Pb₃Zn₂S₅ [C2/m, monoclinic] by GGA-PBEsol -> CBM effective mass 0.18 mₑ
Sc₄NiIn₃ [P4/mmm, tetragonal] by r2SCAN+rVV10 -> N(E) within ~0.4 eV of EF 0.530 states/eV per atom, electron spin polarization in an energy window around EF 21.46 %, largest single-site spin moment (m_max) 0.431 Bohr magnetons
PbSbO₂I(100) slab [Cmcm, orthorhombic], 8.6 Å thick film by HSE06 -> calculated lowest direct bandgap 2.212 eV; vs expt.: bulk PbSbO2I (alloy, I4/mmm): band gap = 2.48 eV (UV/Vis diffuse reflectance)
Na₂AuSb [Cmcm, orthorhombic] by r²SCAN -> unit-cell edge length a 9.245 angstrom, lattice parameter b 7.541 angstrom, cell length c 5.873 angstrom; vs expt.: a = 9.279, b = 7.562, c = 5.841 Å (diffraction, on the paper's own axes)
Zn₂SnAs₃(010) slab [Cc, monoclinic], 12.2 Å thick film by r²SCAN -> electron work function 5.39 eV
AlIn2N2P [Imm2] by BEEF-vdW -> V/N 17.3 Å³/atom
HfTiPd₄O₁₂ [C2/m, monoclinic] by DD-RSH-CAM -> calculated band gap Eg 2.71 eV
Sb₁₀Se₃ [R3̄m, rhombohedral], point defect V_Sb⁰ (site 3 of 5), 52-atom supercell by rVV10 -> N(E) within ~0.4 eV of EF 0.256 states/eV per atom
Mg₄Sc₅Au [P4/mmm, tetragonal], point defect V_Mg⁰ (8-fold site), supercell size: 40 atoms, reference: pure elements by r2SCAN+SOC -> formation energy E_f 1.99 eV
Li₄V₄Os₄SnPb₃ [P4̄3m, cubic] by HSE06 -> ΔEf -0.06 eV per atom
perovskite GdInO₃ by r²SCAN -> V/N 13.2 Å³/atom; vs expt.: GdInO3 (P63cm): volume = 14.27 Å³/atom (273 K, diffraction)
AuSbTe(110) slab [C2/c, monoclinic], 8.4 Å thick film by vdW-DF2 (remark: doubtful: it includes the strain energy of another functional's geometry) -> E_surf 0.18 J/m²
In₄Ga₃AlAs₈ [Pm, monoclinic] by GGA-PBEsol -> calculated gap between the highest occupied and lowest unoccupied levels 0.000 eV
Tl2PtCl5Br [I4mm], neutral H interstitial, 36-atom cell by r²SCAN -> total spin moment per cell 1 Bohr magnetons, largest single-site spin moment (m_max) 0.473 Bohr magnetons
NbI₅ [P2₁/c, monoclinic], point defect Se_I (site 2 of 5), on 1 of 20 sublattice sites by r2SCAN+D3(BJ) -> calculated largest gap near EF 0.611 eV, calculated gap between the highest occupied and lowest unoccupied levels 0.000 eV; vs expt.: undoped NbI5 (phase not stated): band gap = 1.0 eV
Ba2GaAl4Si3 [P-4m2], neutral Ba vacancy, 30-atom cell by r²SCAN -> average outward displacement of the defect's nearest neighbors -0.057 angstrom, greatest distance moved by any host atom 0.137 angstrom
Sc₂Ti₂CBi₂ [I4/mmm, tetragonal] by r²SCAN -> ΔEf -0.73 eV per atom
Nb3V3Pt2 [R32], (10-10) surface, 6.1 Å film by vdW-DF -> N(E) within ~0.2 eV of EF 1.346 states/eV per atom
Cs₂Rh₂NiS₄, (110) thin film, ca. 8 Å thick, in the ordered crystal's own setting, outermost S sites occupied by Te by GGA-PBEsol -> electron work function 3.66 eV
Au₃O₄(010) slab [P2₁/c, monoclinic], 13.6 Å thick film by r²SCAN -> average nearest-neighbour interatomic distance 1.998 angstrom, extent of the slab's atomic coordinates along the surface normal 12.22 angstrom, shortest interatomic contact 1.956 angstrom
BaLaNO(112̄0) slab [R3m, rhombohedral], 7.5 Å thick film by HSE06 -> calculated band gap Eg 1.63 eV
SrPt₄ZnSb [P1̄, triclinic], point defect Ptᵢ⁰, supercell size: 42 atoms, reference: pure elements by rev-vdW-DF2 (remark: doubtful: it includes the strain energy of another functional's geometry) -> formation energy E_f 2.96 eV
Mg₂Sc₃MnS₈ [R3̄m, rhombohedral], point defect Na_Mg, on 1 of 4 sublattice sites by r²SCAN -> ΔE_sub 1.52 eV
Cu₈Li₃Zn₃ [C2/m, monoclinic] by HSE06 -> N(E) within ~0.4 eV of EF 0.228 states/eV per atom
FeIrB, (100) thin film, ca. 8 Å thick, in the ordered crystal's own setting, outermost Fe sites occupied by Mn by GGA-PBEsol -> total magnetic moment per atom 0.91 μB/atom
Cu₂WSe₄ [P4̄2m, tetragonal] by rev-vdW-DF2 -> V/N 23.9 Å³/atom
Sc₂CF₂ [R3̄m, rhombohedral], atomically thin sheet, number of layers: 3 by vdW-DF3-opt1 -> calculated lowest direct bandgap 1.394 eV
NbMnRuIr [F4̄3m, cubic], point defect Ir_Mn⁰, 32-atom supercell by r²SCAN -> average outward displacement of the defect's nearest neighbors 0.060 angstrom, greatest distance moved by any host atom 0.242 angstrom
Ni₃CuAl₂ [P4/mmm, tetragonal] by r²SCAN -> N(E) within ~0.4 eV of EF 0.467 states/eV per atom, G_Hill 52.16 GPa, VRH Young's modulus 142.8 GPa, C11 191.0 GPa, C12 178.4 GPa, C13 173.7 GPa
Co2ZnAl3 [P4/mmm] by r²SCAN -> unit-cell edge length a 2.908 angstrom, cell length c 8.875 angstrom, volumetric mass density 5.846 g/cm3, average nearest-neighbour interatomic distance 2.478 angstrom, shortest interatomic contact 2.419 angstrom
MnFe2Ga [Immm], (010) surface, 4.0 Å film by GGA-PBEsol -> N(E) within ~0.2 eV of EF 0.964 states/eV per atom, electron spin polarization in an energy window around EF -7.31 %, largest single-site spin moment (m_max) 3.387 Bohr magnetons
Fe5Al2 [R-3m] by r²SCAN (remark: doubtful: it includes the strain energy of another functional's geometry) -> ΔEf -0.19 eV per atom